DFT results

[GGA-PBEsol] monoclinic Ge3Sn (C2/m), shear strain of +4.5% between the [001] and [010] directions: avg. NN distance rNN = 2.505 Å, smallest first-neighbour distance of germanium = 2.442 Å, maximum first-shell bond length around germanium = 2.622 Å
[GGA-PBE] tetragonal lithium metaarsenite (LiAsO2) (P4mm) (remark: doubtful: it includes the strain energy of another functional's geometry): formation energy per atom = -1.28 eV/atom
[SevenNet-l3i5 (machine-learned potential)] trigonal ZnCdCaO3 (P3m1), (0001) biaxial strain, ε = -3%: mean atomic volume = 15.3 Å³ per atom
[GGA-PBE] TiYTa2O8 (C2): mean atomic volume = 11.7 Å³ per atom
[r2SCAN meta-GGA] příbramite (CuSbSe2) (Pnma), +3% biaxial strain in the (001) plane: energy difference ΔE with respect to the unstrained lattice = 10.13 meV/atom, average in-plane stress (tensile positive) = 2.154 GPa
[GGA-PBEsol] AlGaCO (R3m), at 5 GPa: lowest zone-centre optic mode frequency (negative when imaginary) = 142.7 cm^-1
[rSCAN] NiFe (R-3m): net magnetic moment μ = 1.76 μB per atom; vs observed: NiFe (alloy, Fm-3m): saturation moment per atom = 1.64 μB (magnetic induction)
[HSEsol] tetragonal FeLi2Te2 (P-4m2), (001) biaxial strain, ε = +1% (remark: not the ground state): maximum spin magnetic moment on a single atom = 3.593 μ_B
[r2SCAN meta-GGA] defect chalcopyrite CdGa2Se4 (I-4): length of lattice vector a = 5.814 Å, c-axis length = 10.81 Å, crystallographic density Dx = 5.160 g/cm^3, avg. NN distance rNN = 2.456 Å, smallest first-neighbour distance of cadmium = 2.660 Å, maximum first-shell bond length around cadmium = 2.660 Å; vs observed: a = 5.743, c = 10.756 Å (structure refinement), density = 5.32 g/cm³ (defect chalcopyrite)
[PBE+D3(BJ)] trigonal Ga4Te2SeS (P3m1): lowest zone-centre optic mode frequency (negative when imaginary) = 22.17 cm^-1
[GGA-PBEsol] hexagonal Zn2AsI (P-6m2), at a pressure of 0.5 GPa: DOS at the Fermi level = 0.202 states/eV per atom, average Fermi velocity = 5.968 10⁵ m/s
[GGA-PBEsol] rhombohedral SnAl2PbO6 (R32): formation energy per atom = -2.10 eV/atom
[PBE+D3(BJ)] monoclinic PtHfTe4 (P2/m): formation energy per atom = -0.47 eV/atom
[PBE+U] V4PbO8 (C2/m): net magnetic moment μ = 0.15 μB per atom
[DFT-LDA] monoclinic NiPdSi2 (P21/m), +1.5% (001) biaxial strain, out-of-plane dimension fixed: electronic density of states near the Fermi level (within about 0.2 eV) = 0.311 states/eV per atom
[r2SCAN meta-GGA] monoclinic Sn3GeO4 (Cm) (remark: doubtful: it includes the strain energy of another functional's geometry): formation energy per atom = -1.14 eV/atom
[BLYP] hexagonal Zn2Ti (P63/mmc): net magnetic moment μ = 0.38 μB per atom
[RPBE] KBiO2 (R-3m): formation energy per atom = -1.24 eV/atom
[r2SCAN meta-GGA] orthorhombic PZT 50/50 (Pb2ZrTiO6) (Pmm2) (remark: doubtful: it includes the strain energy of another functional's geometry): formation energy per atom = -2.66 eV/atom
[DFT-LDA] GaAl2Br9 (P-3m1) (remark: doubtful): electronic density of states near the Fermi level (within about 0.4 eV) = 0.376 states/eV per atom
[r2SCAN meta-GGA] fluorite-type LaH2 (Fm-3m): electronic density of states near the Fermi level (within about 0.2 eV) = 0.301 states/eV per atom, average Fermi velocity = 5.376 10⁵ m/s
[PW91] alpha-CsCl (Pm-3m), +1% biaxial strain in the (111) plane: mean atomic volume = 37.0 Å³ per atom; vs observed: unstrained CsCl (Pm-3m): volume = 34.84 Å³/atom (diffraction)
[GGA-PBE] monoclinic Mg4SSeTe2 (Pm): electron effective mass = 0.21 mₑ
[LAK] monoclinic MnSe2O6 (P21/c): directionally averaged hole effective mass (harmonic mean) = 2.724 mₑ, maximum spin magnetic moment on a single atom = 2.890 μ_B